First-principles data

| compound | symmetry | system | theory | remark | result | experimental value |
|---|---|---|---|---|---|---|
| KPtGa6 | P4/nmm | - | DFT (r2SCAN) | - | ρ 6.87 g cm⁻³; E_hull (compound itself excluded from the hull) 16 meV atom⁻¹; E_coh per atom 3.30 eV per atom; DOS at the Fermi level 0.30 per eV per atom | - |
| cubic Ni17Co12 | #217 | - | DFT (r2SCAN) | - | volume 10.8 Å^3/atom | - |
| hexagonal AlGaTe2 | #186 | - | r2SCAN+rVV10 | - | computed smallest direct band-gap energy Eg,dir 1.61 eV | - |
| tetragonal Ti2MnN3 | #139 | - | DFT (r2SCAN) | - | ρ 5.64 g cm⁻³; E_hull (compound itself excluded from the hull) 17 meV atom⁻¹; E_coh per atom 5.97 eV per atom; DOS at the Fermi level 0.34 per eV per atom | - |
| monoclinic TiCa2SiO6 | #14 | - | DFT (r2SCAN) | - | modulus of elasticity in shear 128 GPa; modulus of elasticity 320 GPa | TiCa2SiO6 (Fm-3m): shear modulus 109 GPa (ultrasonic interferometry) |
| trigonal TaLu2S6(10-10) surface | #162 | - | r2SCAN+D4 | - | work function Φ 6.31 eV | - |
| γ-Y2Si2O7 | - | - | DFT (r2SCAN) | - | E_form -3.50 eV per atom | - |
| ZnSiN2 | I-42d | - | hybrid DFT (HSE06) | - | computed smallest direct band-gap energy Eg,dir 4.77 eV; ρ 4.92 g cm⁻³; E_hull (compound itself excluded from the hull) 10 meV atom⁻¹ | - |
| orthorhombic VZr2CrN4 | #74 | - | DFT (r2SCAN) | - | total magnetic moment per atom 0.26 μ_B/atom | - |
| orthorhombic HgLi2Cl4 | #65 | - | DFT (r2SCAN) | - | optical dielectric constant calculated with r2SCAN 3.38 | - |
| Hf2S | P63/mmc | - | hybrid DFT (HSE06) | - | computed band gap 0.00 eV | - |
| triclinic Al3Fe3Si2(10-1) surface | #1 | - | DFT (r2SCAN) | on the first side of (10−1), N next to Al, H to Fe | activation barrier Ea for NH3(ads) dissociation calculated with the r2SCAN functional 0.98 eV; r2SCAN TS energy for NH3 dissociation relative to the gas-phase molecule and clean surface -0.38 eV | - |
| orthorhombic SnOF2 | #62 | - | an optimally tuned hybrid (PBE-based) | - | tuned short-range exact-exchange mixing parameter 28.1 %; spatial spread of the Wannier orbital on which the hybrid functional is tuned 0.87 Å² | - |
| rhombohedral AlCu2Sr(0001) surface | #166 | - | DFT (r2SCAN) | - | work function Φ 2.42 eV | - |
| orthorhombic IrCo3 | #38 | - | DFT (r2SCAN) | - | volume 11.8 Å^3/atom | - |
| rhombohedral AuMg2O2Cl | #166 | - | DFT (r2SCAN) | - | modulus of elasticity in shear 35 GPa; modulus of elasticity 94 GPa | - |
| orthorhombic MnZnCa2O5 | #46 | - | SCAN | - | volume 11.7 Å^3/atom | - |
| monoclinic Hf6KN8 | #10 | - | DFT (r2SCAN) | - | specific surface energy of the easiest face in its most favourable termination 0.34 J m⁻² | - |
| orthorhombic NbCrO4(001) surface | #60 | - | DFT (r2SCAN) | - | valence band maximum below the vacuum level 6.59 eV | - |
| triclinic Mo3Ca2O8(001) surface | #2 | - | r2SCAN+U+rVV10 | - | specific surface energy 1.11 J m⁻² | - |
| Rb6Mg5Br2Cl14 | I4mm | - | r2SCAN+rVV10 | - | total magnetic moment per atom 0.00 μ_B/atom | - |
| half-Heusler NiMgSb(111) surface | - | spin-paired calculation | r2SCAN+rVV10 | - | specific surface energy 1.26 J m⁻² | - |
| trigonal Ti3AgTe6 | #162 | - | DFT (r2SCAN) | - | volume 27.6 Å^3/atom | - |
| monoclinic ScHf5O12H | #14 | - | hybrid DFT (HSE06) | - | computed band gap 5.55 eV | - |
| tetragonal CoW4Si | #125 | - | DFT (r2SCAN) | - | ρ 16.00 g cm⁻³; E_coh per atom 6.93 eV per atom; DOS at the Fermi level 0.742 per eV per atom | - |
| trigonal Sc6NaN2 | #164 | - | DFT (r2SCAN) | - | E_form -0.93 eV per atom | - |
| U3Hf5C8 | C2/m | (001) surface | RPBE | on (001), next to C and U | dissociative adsorption barrier of gas-phase N2 (RPBE) 0.58 eV; dissociative chemisorption energy of N2 with fragments on neighbouring sites at the RPBE level -1.61 eV | - |
| stannite ZnCu2SiTe4(001) surface | - | different surface termination | DFT (r2SCAN) | may be polar | specific surface energy 0.91 J m⁻² | - |
| zinc-blende InP | #216 | - | G0W0@r2SCAN (with r2SCAN's spin-orbit coupling added) | - | computed difference between the direct and fundamental band gaps (G0W0+SOC) 0.00 eV | - |
| tetragonal Mg24Cs2Te25 | #119 | - | r2SCAN+rVV10 | - | K0 36 GPa | - |
| orthorhombic ThCu2Se3 | #63 | - | DFT (r2SCAN) | - | volume 21.8 Å^3/atom | - |
| ReAu11Bi6Sb12Te6 | P-3 | - | DFT (r2SCAN) | - | E_form -0.03 eV per atom | - |